Relaxed structures from a DFT study of interstitial Mn in HfZrO4 (Cmmm)

They can include metastable forms and reference structures, such as a clean host or a free molecule. Learned potentials proposed many of the starting structures, and made any amorphous part.

A periodic cell (Hf12MnO48Zr12, charge +5, net moment 4 μB), relaxed in HSE06:
73
Lattice="6.855 -6.8707 0 -6.855 -6.8707 0 0 0 -9.7154" pbc="T T T"
Hf -6.796 -6.902 -9.678
O -2.104 -6.844 -9.698
Hf -0.096 -6.724 -9.674
Hf -3.397 -3.567 -9.688
O 1.288 -3.382 -9.705
Hf 3.342 -3.393 -9.663
O -1.385 -10.312 -9.611
O 4.79 -6.861 -9.628
O 0.089 -12.338 -8.149
Zr 0.062 -10.21 -8.102
O 3.423 -9.031 -8.119
O 0.001 -8.138 -8.12
Zr 3.404 -6.96 -8.072
Zr -3.449 -6.93 -8.069
O 0.091 -5.472 -8.078
O -3.522 -4.797 -8.103
O 3.332 -4.829 -8.127
Zr -0.126 -3.363 -8.145
O -3.443 -9.028 -8.022
O 0.007 -1.302 -8.035
Hf 0.018 -13.599 -6.48
Hf -3.273 -10.44 -6.479
O -1.242 -10.305 -6.48
O 1.341 -10.235 -6.479
O -4.776 -6.868 -6.478
Hf -0.011 -6.853 -6.478
O 2.088 -6.939 -6.479
O 4.716 -6.859 -6.481
O -2.096 -6.84 -6.479
Hf -3.446 -3.464 -6.478
O -1.347 -3.466 -6.479
O 1.373 -3.422 -6.478
Zr 0.057 -10.21 -4.86
O -3.442 -9.028 -4.936
Zr 3.414 -6.958 -4.895
Zr -3.448 -6.93 -4.888
O 0.091 -5.473 -4.877
O -3.521 -4.797 -4.853
O 0.006 -1.303 -4.924
O 0.087 -12.338 -4.809
O 3.423 -9.03 -4.839
O 0.002 -8.138 -4.836
O 3.332 -4.829 -4.831
Zr -0.128 -3.364 -4.811
O -1.386 -10.311 -3.347
Hf -6.795 -6.903 -3.281
O 4.791 -6.86 -3.331
O -2.103 -6.846 -3.259
Hf -0.095 -6.725 -3.282
Hf -3.398 -3.564 -3.27
O 1.288 -3.382 -3.252
Hf 3.341 -3.392 -3.295
O -4.751 -6.931 -3.233
O -1.368 -3.448 -3.219
O 1.334 -9.963 -2.949
O 2.047 -7.207 -2.937
O -0.087 -12.434 -1.622
Zr -0.4 -10.468 -1.621
O -3.387 -9.002 -1.621
O 3.479 -8.973 -1.619
Mn 1.692 -8.566 -1.62
O -0.102 -8.184 -1.619
Zr -3.434 -6.916 -1.621
Zr 3.773 -6.692 -1.623
O -0.001 -5.498 -1.62
O -3.47 -4.797 -1.621
O 3.491 -4.726 -1.622
Zr 0.035 -3.386 -1.621
O -0.063 -1.309 -1.621
O 1.333 -9.964 -0.288
O 2.05 -7.205 -0.296
O -4.751 -6.93 -0.009
O -1.367 -3.449 -0.022

A periodic cell (Hf12MnO48Zr12, net moment 3 μB), relaxed in HSE06 with forces of up to 0.16 eV/Å left:
73
Lattice="6.855 -6.8707 0 -6.855 -6.8707 0 0 0 -9.7154" pbc="T T T"
O -3.4 -8.936 -8.186
O -0.015 -8.252 -8.187
O 0.019 -12.435 -8.113
Zr 0.058 -10.366 -8.14
O 3.401 -8.964 -8.12
Zr 3.423 -6.856 -8.119
Zr -3.473 -6.823 -8.141
O -0.02 -5.586 -8.068
O -3.435 -4.754 -8.113
O 3.459 -4.732 -8.068
Zr 0.016 -3.464 -8.118
O 0.039 -1.353 -8.12
O 4.788 -6.886 -6.556
O -1.349 -3.429 -6.557
O 1.346 -10.326 -6.492
Hf 3.433 -10.283 -6.497
O -1.28 -10.232 -6.517
Hf -3.312 -10.129 -6.546
Hf -0.104 -7.06 -6.546
O -2.136 -6.956 -6.518
O -4.762 -6.861 -6.492
O 2.037 -6.894 -6.536
O 1.402 -3.423 -6.537
Hf 0.006 -0.035 -6.498
Mn 1.718 -5.158 -5.456
O -0.022 -12.427 -4.88
Zr 0.021 -10.356 -4.863
O 3.436 -9.015 -4.865
O -3.432 -8.938 -4.864
O 0.015 -8.25 -4.864
Zr 3.557 -6.921 -4.862
Zr -3.437 -6.832 -4.863
O -0.145 -5.611 -4.906
O -3.394 -4.762 -4.88
O 3.582 -4.707 -4.905
Zr -0.117 -3.396 -4.86
O 0.005 -1.303 -4.865
O -1.32 -10.292 -3.253
O 1.336 -10.335 -3.254
O -4.752 -6.854 -3.255
O -2.096 -6.897 -3.252
Hf -3.415 -10.253 -3.244
Hf -6.841 -6.881 -3.239
Hf -0.003 -6.935 -3.244
O 2.086 -6.882 -3.225
O 4.8 -6.89 -3.175
Hf -3.43 -3.436 -3.239
O -1.361 -3.431 -3.174
O 1.354 -3.435 -3.22
O -0.009 -5.564 -1.661
O 3.449 -4.754 -1.661
O 0.01 -12.421 -1.626
Zr -0.001 -10.327 -1.633
O -3.403 -8.97 -1.618
O 3.405 -8.975 -1.626
O -0.012 -8.218 -1.619
Zr -3.416 -6.861 -1.633
Zr 3.408 -6.86 -1.645
O -3.426 -4.767 -1.626
Zr 0.03 -3.456 -1.644
O 0.033 -1.342 -1.626
O -1.319 -10.357 -0.015
O 1.352 -10.325 -0.033
O -4.768 -6.864 -0.033
O 4.76 -6.877 -0.008
O -2.097 -6.831 -0.015
Hf -0.001 -6.844 -0.027
O 2.084 -6.823 -0.012
O 1.355 -3.494 -0.012
Hf 3.44 -3.474 -0.027
Hf -3.4 -3.422 -0.022
O -1.322 -3.44 -0.007
Hf -0.016 -0.026 -0.022

A periodic cell (Hf12MnO48Zr12, charge -1, net moment 2 μB), relaxed in HSE06 with forces of up to 0.16 eV/Å left:
73
Lattice="6.855 -6.8707 0 -6.855 -6.8707 0 0 0 -9.7154" pbc="T T T"
Hf -0.009 -13.727 -9.709
O 1.341 -10.314 -9.69
O 4.775 -6.878 -9.661
O -2.113 -6.84 -9.702
O 2.086 -6.809 -9.662
Hf -3.439 -3.478 -9.705
Hf 3.425 -3.45 -9.697
O -1.37 -10.314 -9.619
O 0.029 -12.389 -8.096
Zr 0.014 -10.252 -8.081
O -3.439 -8.98 -8.085
O 3.433 -8.986 -8.112
O 0.008 -8.152 -8.117
Zr -3.432 -6.878 -8.099
Zr 3.411 -6.88 -8.106
O -0.044 -5.469 -8.107
O -3.426 -4.768 -8.087
O 3.414 -4.769 -8.082
Zr -0.003 -3.376 -8.094
O 0.006 -1.3 -8.082
Hf -0.015 -13.671 -6.468
Hf -3.376 -10.326 -6.477
O -1.318 -10.325 -6.46
O 1.362 -10.26 -6.458
Hf 3.441 -10.286 -6.48
O -4.776 -6.87 -6.482
O -2.123 -6.861 -6.505
O 2.083 -6.89 -6.476
O 4.759 -6.872 -6.473
Hf -0.012 -6.801 -6.508
O -1.319 -3.379 -6.473
O 1.355 -3.429 -6.495
O -0.155 -8.153 -5.013
O 0.006 -12.386 -4.851
O -3.436 -8.993 -4.86
Zr -3.456 -6.917 -4.886
Zr 3.437 -6.887 -4.866
O -0.007 -5.5 -4.886
O -3.36 -4.811 -4.927
O 3.398 -4.78 -4.856
Zr 0.058 -3.408 -4.879
O 0.021 -1.307 -4.864
Zr 0.058 -10.202 -4.798
O 3.424 -9.014 -4.822
O 1.444 -10.503 -3.263
O -1.362 -10.322 -3.287
O -2.141 -6.875 -3.256
Hf -0.087 -6.887 -3.298
O 2.045 -6.873 -3.31
O 4.767 -6.882 -3.276
Hf -3.32 -3.61 -3.268
O -1.279 -3.467 -3.265
Hf -0.004 -13.715 -3.245
O -4.766 -6.868 -3.239
Hf 3.425 -3.464 -3.237
O 1.353 -3.399 -3.234
Mn 1.629 -8.651 -2.35
O 3.512 -9.038 -1.654
O 0.004 -5.514 -1.657
O -0.031 -12.444 -1.609
Zr -0.126 -10.339 -1.605
O -3.395 -8.99 -1.613
Zr -3.436 -6.915 -1.612
Zr 3.473 -6.858 -1.611
O -3.38 -4.813 -1.591
O 3.43 -4.748 -1.613
Zr 0.007 -3.424 -1.621
O -0.014 -1.328 -1.622
O -0.147 -8.164 -1.5
O -4.768 -6.889 -0.013
Hf -0.001 -6.78 -0.009
O -1.332 -3.416 -0.002
O 1.333 -3.417 -0.003

A periodic cell (Hf12MnO48Zr12, charge -2, net moment 1 μB), relaxed in HSE06:
73
Lattice="6.855 -6.8707 0 -6.855 -6.8707 0 0 0 -9.7154" pbc="T T T"
Hf -0.026 -13.71 -9.703
O -1.349 -10.301 -9.653
O 4.772 -6.868 -9.655
O 2.081 -6.802 -9.651
Hf 3.45 -3.463 -9.703
O 1.343 -10.372 -9.646
O -0.004 -12.383 -8.086
Zr -0.001 -10.245 -8.074
O -3.431 -9.004 -8.075
O 3.437 -9.023 -8.111
O -0.013 -8.149 -8.111
Zr -3.438 -6.932 -8.101
Zr 3.423 -6.929 -8.074
O -0.025 -5.474 -8.118
O -3.405 -4.828 -8.119
O 3.426 -4.791 -8.086
Zr 0.005 -3.37 -8.101
O -0.003 -1.298 -8.075
Hf -0.043 -13.663 -6.456
O -1.326 -10.323 -6.453
O 1.355 -10.283 -6.459
O -4.786 -6.873 -6.489
O -2.128 -6.854 -6.5
O 2.068 -6.891 -6.458
O 4.747 -6.851 -6.453
Hf -0.015 -6.779 -6.507
Hf -3.418 -3.523 -6.507
O -1.304 -3.452 -6.5
Hf 3.467 -3.51 -6.457
O 1.354 -3.429 -6.489
O 3.578 -9.035 -5.023
O -0.151 -8.137 -5.02
O -3.436 -9 -4.869
Zr -3.468 -6.898 -4.879
O -0.06 -5.486 -4.881
O -3.366 -4.819 -4.884
Zr 0.037 -3.405 -4.878
O 0.003 -1.304 -4.869
O 0.015 -12.384 -4.842
Zr 0.035 -10.192 -4.789
Zr 3.388 -6.981 -4.792
O 3.403 -4.793 -4.842
O 1.458 -10.478 -3.285
O -1.363 -10.343 -3.259
Hf -0.107 -6.879 -3.288
O 4.781 -6.837 -3.255
O 1.97 -6.706 -3.274
Hf -3.323 -3.427 -3.289
Hf -0.008 -13.712 -3.237
O -4.779 -6.889 -3.242
O -2.16 -6.928 -3.249
Hf 3.43 -3.462 -3.237
O -1.27 -3.376 -3.249
O 1.347 -3.415 -3.241
Mn 1.71 -8.599 -2.54
O 0.001 -12.435 -1.606
Zr -0.018 -10.303 -1.624
O -3.42 -8.985 -1.606
Zr -3.451 -6.888 -1.617
Zr 3.441 -6.869 -1.619
O -0.059 -5.505 -1.643
O -3.371 -4.798 -1.642
O 3.423 -4.74 -1.605
Zr 0.019 -3.415 -1.616
O -0.012 -1.318 -1.606
O 3.477 -8.994 -1.5
O -0.053 -8.175 -1.499
O -4.777 -6.883 -0.002
O -2.114 -6.87 0
Hf 0.004 -6.779 -0.008
Hf -3.44 -3.523 -0.009
O -1.318 -3.431 0
O 1.345 -3.42 -0.001

A periodic cell (Hf12MnO48Zr12, charge -3, net moment 2 μB), relaxed in HSE06 with forces of up to 0.15 eV/Å left:
73
Lattice="6.855 -6.8707 0 -6.855 -6.8707 0 0 0 -9.7154" pbc="T T T"
Hf -3.411 -10.291 -9.698
O 1.34 -10.325 -9.711
O -2.116 -6.918 -9.702
O 2.078 -6.826 -9.686
O -1.313 -3.39 -9.702
Hf -0.041 -0.044 -9.687
O -1.342 -10.298 -9.62
O 4.759 -6.9 -9.626
O 0.009 -5.488 -8.164
O -3.435 -4.82 -8.151
O 0.026 -12.386 -8.097
O -3.439 -8.996 -8.064
O 3.448 -9.017 -8.113
O -0.027 -8.161 -8.117
Zr -3.499 -6.926 -8.11
O 3.395 -4.787 -8.089
Zr 0.069 -3.387 -8.108
Zr 0.029 -10.254 -8.02
Zr 3.397 -6.92 -8.049
O 0.002 -1.311 -8.048
O -1.255 -3.56 -6.555
O -1.292 -10.326 -6.472
O 1.418 -10.212 -6.466
O 2.017 -6.961 -6.45
O -4.807 -6.888 -6.483
O -2.176 -6.766 -6.54
Hf -0.068 -6.779 -6.544
O 4.725 -6.834 -6.471
Hf -3.362 -3.515 -6.533
O 1.374 -3.414 -6.476
Hf -0.087 -13.616 -6.429
Hf 3.521 -3.536 -6.432
O 3.903 -9.069 -5.07
O -0.406 -8.098 -5.066
O -3.433 -9.006 -4.859
Zr -3.479 -6.915 -4.881
O -0.008 -5.48 -4.92
O -3.463 -4.811 -4.899
Zr 0.029 -3.379 -4.887
O -0.004 -1.287 -4.861
O 0.049 -12.359 -4.833
O 3.406 -4.803 -4.845
Zr 0.228 -10.018 -4.681
Zr 3.264 -7.139 -4.727
Hf -0.06 -6.86 -3.358
Hf -3.394 -3.409 -3.351
Hf -0.016 -13.674 -3.252
O -2.152 -6.892 -3.258
O 4.773 -6.833 -3.269
Hf 3.434 -3.508 -3.252
O -1.293 -3.418 -3.255
O -1.338 -10.293 -3.242
O -4.778 -6.892 -3.228
O 1.338 -3.415 -3.24
O 1.983 -6.447 -3.112
O 1.412 -10.723 -2.992
Mn 1.725 -8.548 -2.664
O -0.141 -12.459 -1.555
Zr -0.105 -10.391 -1.591
O -3.408 -8.984 -1.614
Zr -3.415 -6.867 -1.63
Zr 3.479 -6.844 -1.626
O -0.133 -5.522 -1.624
O -3.302 -4.794 -1.617
O 3.54 -4.727 -1.571
Zr -0.026 -3.442 -1.636
O -0.028 -1.327 -1.62
O 3.424 -8.975 -1.537
O 0.029 -8.225 -1.535
O -4.799 -6.879 -0.036
Hf 0.005 -6.823 -0.038
Hf -3.439 -3.505 -0.031
O 1.358 -3.427 -0.042

A periodic cell (Hf12MnO48Zr12, charge +5, net moment 2 μB), relaxed in DD-RSH-CAM with forces of up to 0.11 eV/Å left:
73
Lattice="6.855 -6.8707 0 -6.855 -6.8707 0 0 0 -9.7154" pbc="T T T"
Hf -6.796 -6.894 -9.679
O -2.113 -6.84 -9.701
Hf -0.106 -6.729 -9.678
Hf -3.393 -3.564 -9.691
O 1.28 -3.38 -9.706
Hf 3.341 -3.398 -9.661
O -1.377 -10.316 -9.619
O 4.783 -6.857 -9.636
O 0.087 -12.341 -8.142
Zr 0.054 -10.207 -8.099
O 3.431 -9.032 -8.12
O -0.004 -8.136 -8.12
Zr 3.424 -6.958 -8.057
Zr -3.45 -6.931 -8.07
O 0.072 -5.475 -8.087
O -3.513 -4.791 -8.107
O 3.349 -4.825 -8.12
Zr -0.134 -3.362 -8.149
O -3.433 -9.029 -8.028
O 0.001 -1.301 -8.043
Hf 0.023 -13.612 -6.475
Hf -3.252 -10.431 -6.477
O -1.232 -10.304 -6.479
O 1.335 -10.232 -6.48
O -4.771 -6.872 -6.479
O 2.096 -6.937 -6.478
O 4.714 -6.859 -6.474
O -2.102 -6.847 -6.478
Hf -0.007 -6.85 -6.481
Hf -3.45 -3.462 -6.479
O -1.343 -3.459 -6.478
O 1.373 -3.424 -6.479
Zr 0.064 -10.206 -4.853
O -3.434 -9.029 -4.929
Zr 3.408 -6.96 -4.885
Zr -3.451 -6.931 -4.887
O 0.073 -5.476 -4.873
O -3.513 -4.792 -4.852
O 0.004 -1.305 -4.913
O 0.088 -12.339 -4.813
O 3.428 -9.033 -4.838
O -0.002 -8.134 -4.839
O 3.346 -4.826 -4.835
Zr -0.135 -3.363 -4.808
O -1.378 -10.313 -3.339
Hf -6.796 -6.895 -3.28
O 4.783 -6.858 -3.319
O -2.111 -6.841 -3.259
Hf -0.103 -6.728 -3.282
Hf -3.396 -3.564 -3.269
O 1.282 -3.381 -3.252
Hf 3.34 -3.398 -3.294
O -4.75 -6.933 -3.233
O -1.363 -3.452 -3.222
O 1.333 -9.961 -2.948
O 2.046 -7.211 -2.937
O -0.098 -12.433 -1.622
Zr -0.394 -10.471 -1.622
O -3.385 -9.006 -1.62
O 3.459 -8.975 -1.621
Mn 1.69 -8.566 -1.617
O -0.085 -8.185 -1.622
Zr -3.439 -6.919 -1.622
Zr 3.765 -6.69 -1.621
O -0.012 -5.499 -1.621
O -3.463 -4.796 -1.621
O 3.498 -4.728 -1.621
Zr 0.036 -3.386 -1.623
O -0.065 -1.306 -1.622
O 1.338 -9.954 -0.304
O 2.041 -7.215 -0.316
O -4.75 -6.932 -0.009
O -1.361 -3.453 -0.022

A periodic cell (Hf12MnO48Zr12, net moment 3 μB), relaxed in DD-RSH-CAM with forces of up to 0.16 eV/Å left:
73
Lattice="6.855 -6.8707 0 -6.855 -6.8707 0 0 0 -9.7154" pbc="T T T"
O -3.405 -8.937 -8.179
O -0.01 -8.251 -8.18
O 0.023 -12.436 -8.123
Zr 0.059 -10.369 -8.147
O 3.387 -8.962 -8.117
Zr 3.409 -6.851 -8.113
Zr -3.475 -6.82 -8.146
O -0.033 -5.593 -8.074
O -3.439 -4.752 -8.123
O 3.472 -4.725 -8.074
Zr 0.03 -3.468 -8.113
O 0.052 -1.355 -8.117
Hf -3.305 -10.129 -6.553
Hf -0.111 -7.061 -6.552
O 4.803 -6.885 -6.585
O -1.365 -3.429 -6.587
O 1.337 -10.336 -6.496
Hf 3.427 -10.291 -6.503
O -1.276 -10.234 -6.52
O -2.139 -6.954 -6.52
O -4.754 -6.852 -6.496
O 2.032 -6.835 -6.532
O 1.406 -3.482 -6.533
Hf 0.013 -0.027 -6.504
Mn 1.719 -5.159 -5.34
O -0.024 -12.424 -4.879
Zr 0.018 -10.353 -4.867
O 3.429 -9.027 -4.868
O -3.429 -8.938 -4.872
O 0.012 -8.251 -4.871
Zr 3.616 -6.941 -4.863
Zr -3.434 -6.836 -4.867
O -0.155 -5.625 -4.901
O -3.392 -4.765 -4.879
O 3.593 -4.693 -4.9
Zr -0.177 -3.375 -4.862
O 0.012 -1.29 -4.868
O 1.327 -10.34 -3.256
O -4.743 -6.849 -3.256
O -1.31 -10.286 -3.249
Hf 3.418 -10.311 -3.235
Hf -3.404 -10.241 -3.241
Hf -6.834 -6.877 -3.235
O -2.106 -6.903 -3.25
Hf -0.012 -6.947 -3.241
O 2.079 -6.846 -3.244
O 1.36 -3.471 -3.242
O 4.813 -6.895 -3.149
O -1.373 -3.427 -3.148
Zr 3.393 -6.854 -1.653
O -0.016 -5.572 -1.66
O 3.455 -4.746 -1.66
Zr 0.045 -3.462 -1.652
O 0.015 -12.424 -1.622
Zr 0.002 -10.329 -1.625
O -3.409 -8.969 -1.618
O 3.387 -8.972 -1.631
O -0.006 -8.22 -1.618
Zr -3.418 -6.86 -1.625
O -3.432 -4.764 -1.622
O 0.051 -1.345 -1.631
O -1.313 -10.35 -0.017
O 1.352 -10.323 -0.03
O -4.768 -6.866 -0.03
O 4.745 -6.883 -0.013
O -2.104 -6.838 -0.017
Hf -0.005 -6.844 -0.028
O 2.082 -6.819 -0.014
O 1.357 -3.499 -0.014
Hf 3.444 -3.473 -0.027
Hf -3.388 -3.408 -0.025
O -1.307 -3.434 -0.012
Hf -0.029 -0.039 -0.024

A periodic cell (Hf12MnO48Zr12, charge -1, net moment 2 μB), relaxed in DD-RSH-CAM:
73
Lattice="6.855 -6.8707 0 -6.855 -6.8707 0 0 0 -9.7154" pbc="T T T"
Hf 0 -13.737 -9.701
O 1.34 -10.302 -9.705
O -2.121 -6.84 -9.699
O 2.087 -6.825 -9.673
Hf -3.434 -3.484 -9.707
Hf 3.414 -3.443 -9.688
O -1.383 -10.316 -9.587
O 4.79 -6.875 -9.626
O 0.038 -12.388 -8.095
Zr 0.027 -10.245 -8.083
O -3.446 -8.979 -8.079
O 3.433 -8.997 -8.116
O 0.005 -8.143 -8.12
Zr -3.43 -6.876 -8.096
Zr 3.398 -6.887 -8.107
O -0.047 -5.467 -8.106
O -3.425 -4.766 -8.085
O 3.403 -4.77 -8.083
Zr -0.007 -3.378 -8.093
O 0.014 -1.302 -8.076
Hf -0.021 -13.671 -6.468
Hf -3.377 -10.331 -6.48
O -1.315 -10.323 -6.468
O 1.359 -10.256 -6.458
Hf 3.435 -10.279 -6.48
O -4.776 -6.869 -6.484
O -2.128 -6.867 -6.504
O 2.087 -6.892 -6.473
O 4.75 -6.873 -6.47
Hf -0.007 -6.807 -6.511
O -1.318 -3.375 -6.474
O 1.35 -3.43 -6.496
O -0.154 -8.15 -5.02
O 0.018 -12.389 -4.851
O -3.442 -8.996 -4.867
Zr -3.467 -6.927 -4.894
Zr 3.427 -6.891 -4.858
O -0.012 -5.492 -4.902
O -3.361 -4.818 -4.936
O 3.393 -4.779 -4.856
Zr 0.062 -3.401 -4.887
O 0.029 -1.306 -4.87
Zr 0.057 -10.2 -4.803
O 3.425 -9.027 -4.809
O 1.455 -10.464 -3.262
O -1.373 -10.318 -3.309
O -2.151 -6.864 -3.264
Hf -0.107 -6.854 -3.311
O 2.042 -6.894 -3.309
O 4.785 -6.883 -3.305
Hf -3.299 -3.641 -3.281
O -1.271 -3.473 -3.268
Hf 0.006 -13.72 -3.25
O -4.755 -6.873 -3.24
Hf 3.417 -3.462 -3.242
O 1.344 -3.398 -3.237
Mn 1.639 -8.64 -2.28
O 3.518 -9.06 -1.666
O 0.001 -5.503 -1.65
O -0.024 -12.468 -1.606
Zr -0.186 -10.374 -1.596
O -3.394 -8.992 -1.613
Zr -3.438 -6.92 -1.609
Zr 3.54 -6.827 -1.606
O -3.376 -4.821 -1.595
O 3.428 -4.727 -1.609
Zr 0.01 -3.42 -1.619
O -0.013 -1.328 -1.622
O -0.152 -8.142 -1.502
O -4.758 -6.891 -0.012
Hf -0.004 -6.772 -0.006
O -1.326 -3.418 -0.001
O 1.324 -3.413 -0.001

A periodic cell (Hf12MnO48Zr12, charge -2, net moment 1 μB), relaxed in DD-RSH-CAM:
73
Lattice="6.855 -6.8707 0 -6.855 -6.8707 0 0 0 -9.7154" pbc="T T T"
Hf -3.424 -10.268 -9.686
O 1.328 -10.307 -9.709
O -2.11 -6.912 -9.712
Hf 0.007 -0.018 -9.687
O -1.366 -10.313 -9.633
O 4.767 -6.85 -9.631
O 0.012 -5.5 -8.151
O -3.418 -4.797 -8.169
O 0.026 -12.4 -8.095
O -3.443 -8.982 -8.069
O 3.442 -8.988 -8.117
O 0.001 -8.157 -8.103
Zr -3.454 -6.893 -8.107
O 3.381 -4.781 -8.09
Zr 0.026 -3.395 -8.105
O -0.005 -1.307 -8.063
Zr 0.02 -10.264 -8.04
Zr 3.384 -6.903 -8.033
O -1.323 -10.311 -6.493
O 1.393 -10.273 -6.507
O -4.788 -6.878 -6.489
O -2.155 -6.795 -6.527
Hf -0.051 -6.792 -6.514
O 4.733 -6.836 -6.472
Hf -3.402 -3.501 -6.53
O -1.272 -3.526 -6.533
O 1.355 -3.412 -6.483
Hf -0.049 -13.645 -6.445
O 2.058 -6.931 -6.431
Hf 3.492 -3.517 -6.444
O 3.782 -9.058 -5.054
O -0.31 -8.089 -5.017
O -3.437 -9 -4.86
Zr -3.474 -6.911 -4.887
O 0.011 -5.485 -4.893
O -3.425 -4.828 -4.916
Zr 0.029 -3.391 -4.891
O -0.007 -1.298 -4.862
O 0.029 -12.392 -4.828
Zr 3.374 -7.039 -4.78
O 3.393 -4.796 -4.838
Zr 0.112 -10.122 -4.729
O -2.165 -6.879 -3.251
Hf -0.108 -6.818 -3.298
Hf -3.34 -3.486 -3.336
Hf 3.418 -3.466 -3.251
Hf 0.001 -13.703 -3.245
O -1.399 -10.368 -3.213
O -4.775 -6.88 -3.233
O 4.758 -6.869 -3.226
O -1.274 -3.427 -3.248
O 1.329 -3.425 -3.239
O 2.04 -6.708 -3.141
O 1.451 -10.597 -3.01
Mn 1.683 -8.631 -2.759
O -0.099 -12.462 -1.58
Zr -0.116 -10.364 -1.608
O -3.432 -8.974 -1.611
O 3.422 -8.927 -1.568
Zr -3.427 -6.862 -1.622
O -0.068 -5.522 -1.614
O -3.317 -4.784 -1.61
O 3.457 -4.741 -1.579
Zr -0.008 -3.428 -1.621
O -0.016 -1.324 -1.611
O -0.009 -8.204 -1.547
Zr 3.548 -6.788 -1.542
Hf 3.405 -10.322 -0.036
O -4.776 -6.873 -0.022
O 2.107 -6.854 -0.005
Hf 0.002 -6.84 -0.017
O -1.321 -3.384 0
O 1.341 -3.416 -0.021

A periodic cell (Hf12MnO48Zr12, charge -3), relaxed in DD-RSH-CAM with forces of up to 0.19 eV/Å left:
73
Lattice="6.855 -6.8707 0 -6.855 -6.8707 0 0 0 -9.7154" pbc="T T T"
Hf -3.405 -10.313 -9.696
O -2.125 -6.891 -9.706
Hf 6.826 -6.864 -9.694
O -1.307 -3.411 -9.706
O -1.363 -10.284 -9.597
O 1.353 -10.342 -9.637
O 4.79 -6.885 -9.596
O 2.068 -6.835 -9.641
O 0.018 -12.387 -8.083
Zr 0.015 -10.256 -8.063
O -3.45 -9.003 -8.062
O 3.451 -9.028 -8.12
O -0.032 -8.149 -8.122
Zr -3.456 -6.931 -8.103
Zr 3.408 -6.92 -8.061
O -0.026 -5.477 -8.137
O -3.406 -4.826 -8.135
O 3.407 -4.785 -8.084
Zr 0.025 -3.375 -8.102
O 0.02 -1.303 -8.063
O -1.31 -10.324 -6.457
O 1.386 -10.225 -6.454
O -4.792 -6.876 -6.487
O 2.032 -6.944 -6.465
O 4.735 -6.854 -6.461
O -2.154 -6.832 -6.522
Hf -0.031 -6.793 -6.533
Hf -3.396 -3.51 -6.533
O -1.277 -3.475 -6.522
O 1.36 -3.428 -6.486
Hf -0.077 -13.655 -6.443
Hf 3.494 -3.525 -6.441
O 3.711 -9.08 -5.022
O -0.286 -8.1 -5.024
O -3.442 -9.003 -4.866
Zr -3.482 -6.926 -4.893
O -0.041 -5.476 -4.913
O -3.395 -4.826 -4.915
Zr 0.05 -3.377 -4.892
O 0.014 -1.301 -4.865
O 0.051 -12.377 -4.847
O 3.371 -4.797 -4.842
Zr 0.095 -10.126 -4.747
Zr 3.316 -7.06 -4.728
O -1.379 -10.348 -3.303
O -2.169 -6.873 -3.263
Hf -0.115 -6.814 -3.334
O 4.819 -6.814 -3.297
Hf -3.319 -3.488 -3.33
O -1.263 -3.428 -3.263
Hf -0.011 -13.672 -3.243
O 1.477 -10.538 -3.2
O -4.765 -6.895 -3.241
O 1.926 -6.63 -3.163
Hf 3.436 -3.502 -3.244
O 1.337 -3.409 -3.24
Mn 1.713 -8.588 -2.475
O -0.012 -12.449 -1.583
Zr -0.085 -10.323 -1.621
O -3.404 -8.983 -1.614
O 3.501 -9.039 -1.559
O -0.08 -8.135 -1.561
Zr -3.437 -6.892 -1.622
Zr 3.51 -6.853 -1.634
O -0.103 -5.493 -1.63
O -3.343 -4.808 -1.63
O 3.449 -4.719 -1.586
Zr 0.005 -3.412 -1.624
O -0.021 -1.32 -1.613
O -4.772 -6.891 -0.018
Hf 0.011 -6.791 -0.023
Hf -3.441 -3.512 -0.021
O 1.341 -3.415 -0.018
